Q: What does DFT (r2SCAN) give for BaZnSn [P63/mmc]?
A: The atomic volume is 31.7 A^3/atom.
Experiment gives it a volume of 31.37 Å³/atom (diffraction).

Q: What does hybrid DFT (HSE06) give for LaZn [Imma] (remark: doubtful: it includes the strain energy of another functional's geometry)?
A: The ΔEf is -0.28 eV atom⁻¹.
Experiment gives LaZn (Pm-3m) a formation enthalpy of -60 kJ/mol (give or take 0.053, at 298 K, by solution calorimetry in tin).

Q: What does DFT (r2SCAN) give for TiNH [F-43m] (remark: without LO-TO splitting)?
A: The highest phonon wavenumber at q = 0 (without LO–TO splitting) is 1132 1/cm.

Task: estimate the TASK result for Sr2MgTe3 [P-3m1].
Answer: electron band mass 0.37 m₀